[DFT (r2SCAN)] ilmenite ZnSnO3, +3% biaxial strain in the (0001) plane: static dielectric constant = 16.2
[DFT (r2SCAN)] zircon LuVO4: mean atomic volume = 12.8 Å^3/atom [experimental value: volume = 12.80 Å³/atom (298 K, diffraction)]
[TASK] tetragonal Na3PO4 in I-42m: calculated minimum vertical band gap = 7.366 eV
[mBJ] MgZnSSe in R3m, at 1 GPa: calculated minimum vertical band gap = 3.118 eV
[DFT-PBEsol] rhombohedral Pb4HgSe2Te3 in R3m (remark: without LO-TO splitting): highest Γ-point phonon frequency = 132 cm-1
[MACE-MPA-0+D3(BJ) (machine-learned potential)] stannite-type CuMn2InSe4 in I-42m: formation energy per atom = -0.42 eV atom⁻¹
[DFT-PBEsol] KRbZrClI3Br2 in P1: Hill shear modulus = 4.51 GPa, Young's modulus E in the Hill approximation = 11.72 GPa, ω_max(Γ) of the simulation cell = 295.4 cm-1, excess enthalpy over a mechanical mixture of Cm Rb2ZrClI3Br2 and Cm K2ZrClI3Br2 = 0.197 meV per atom, Poisson's ratio (Hill) = 0.300, isotropic aggregate V_P = 1.986 km/s
[PET-OMat-S (machine-learned potential)] tetragonal HfIrGa5 in P4/mmm: elastic constant C44 = 50.17 GPa, Poisson's ratio (Hill) = 0.326, isotropic aggregate V_P = 4.199 km/s, transverse acoustic velocity v_T in polycrystalline form = 2.133 km/s, Debye temperature (elastic) = 274.9 K
[DFT (r2SCAN)] IrPdGe4 in P4/mmm: mean atomic volume = 17.5 Å^3/atom
[DFT (LDA)] tetragonal ZnIn2SnN4 in I-42m: lowest zone-centre optic mode frequency (negative when imaginary) = 123.3 cm-1
[hybrid DFT (HSE06)] cubic CaMnCr4Se8 in F-43m, +1% uniaxial strain along [111], other dimensions held: net spin moment = 1.21 μB per atom
[r2SCAN+rVV10] monoclinic ordered Sn0.25Ge0.75Se in Cm: formation energy per atom = -0.16 eV atom⁻¹